Calculated properties

Task: estimate the DFT (r2SCAN) result for TaMoSi2 in R-3m.
Answer: mean atomic volume 16.2 Å3/atom

Task: estimate the DFT-LDA result for Sr2IrO4 in I4/mmm (at 3 GPa).
Answer: mean atomic volume 13.1 Å3/atom
Experiment gives Sr2IrO4 (I41/acd) at ambient pressure a volume of 13.89 Å³/atom (diffraction).

Task: estimate the DFT (PBEsol) result for ZrTeO4 in Cmmm.
Answer: mean atomic volume 13.5 Å3/atom

Q: What does EAM (force field) give for AuAg2 in I4/mmm?
A: The mean atomic volume is 17.2 Å3/atom.

Task: estimate the Tersoff (force field) result for ordered Ge0.3Si0.7 in Imm2 ((001) plane strained biaxially by -0.8%).
Answer: mean atomic volume 20.6 Å3/atom

Q: What does PET-OMat-S (machine-learned potential) give for WTiSi2 in Pmc21?
A: The mean atomic volume is 14.5 Å3/atom.

Task: estimate the DFT-LDA result for ordered In0.5Ga0.5AlO3 in Cm.
Answer: mean atomic volume 10.1 Å3/atom

Task: estimate the DFT (r2SCAN) result for Mo3Ru5 in Pmm2.
Answer: mean atomic volume 14.3 Å3/atom

Task: estimate the DFT (r2SCAN) result for Ta2Nb3TiC6 in Pm.
Answer: mean atomic volume 11.0 Å3/atom

Task: estimate the PET-MAD-S 1.6 (machine-learned potential) result for ordered Sn0.5Ge0.5C7 in Imm2.
Answer: mean atomic volume 7.7 Å3/atom

Task: estimate the DFT (PBEsol) result for ZrNb3WC5 in R3m.
Answer: mean atomic volume 11.1 Å3/atom

Task: estimate the PBE+D3(BJ) result for ordered Ga0.5Al0.5Sb in P3m1.
Answer: mean atomic volume 28.9 Å3/atom

Q: What does AM05 give for beta-CdAu?
A: The mean atomic volume is 18.3 Å3/atom.
In the lab, it shows a volume of 18.30 Å³/atom (diffraction).

Task: estimate the SevenNet-0 (machine-learned potential) result for MnFePdNi in P4mm.
Answer: mean atomic volume 13.0 Å3/atom

Q: What does DFT (PBEsol) give for ZrTaW2Mo4 in R-3m?
A: The mean atomic volume is 16.2 Å3/atom.

Task: estimate the CHGNet 0.3.0 (machine-learned potential) result for InGaPSb in Pmm2 (remark: doubtful: it relaxed to a cell whose proportions differ from the given one's by over 8%).
Answer: mean atomic volume 27.4 Å3/atom

Q: What does DFT-LDA give for thortveitite-type In2Si2O7 ((100) plane strained biaxially by -3%)?
A: The mean atomic volume is 11.3 Å3/atom.
In experiments on unstrained In2Si2O7 (C2/m), the volume is 11.89 Å³/atom (300 K, diffraction).

Q: What does DFT (PBEsol) give for In5GaP6 in P-4m2 (-1% uniaxial strain parallel to [001])?
A: The mean atomic volume is 24.3 Å3/atom.

Task: estimate the PW91 result for InGa2N2As in P3m1.
Answer: mean atomic volume 16.9 Å3/atom

Q: What does PET-MAD-S 1.6 (machine-learned potential) give for Li3AgB4C4 in P2/m?
A: The mean atomic volume is 8.4 Å3/atom.

Q: What does MEAM (force field) give for L10 NiFe in P4/mmm (+2.4% biaxial strain in the (001) plane)?
A: The mean atomic volume is 11.8 Å3/atom.
Experimentally, unstrained NiFe (P4/mmm) has a volume of 11.49 Å³/atom (diffraction).

Q: What does DFT (PBE) give for AuInSSe in R3m (at 6 GPa)?
A: The mean atomic volume is 20.0 Å3/atom.

Task: estimate the MACE-MPA-0 (machine-learned potential) result for ordered Mg0.5Zn0.5O in Ima2.
Answer: mean atomic volume 12.3 Å3/atom

Task: estimate the DFT (r2SCAN) result for zinc-blende Si0.5Ge0.5.
Answer: mean atomic volume 21.3 Å3/atom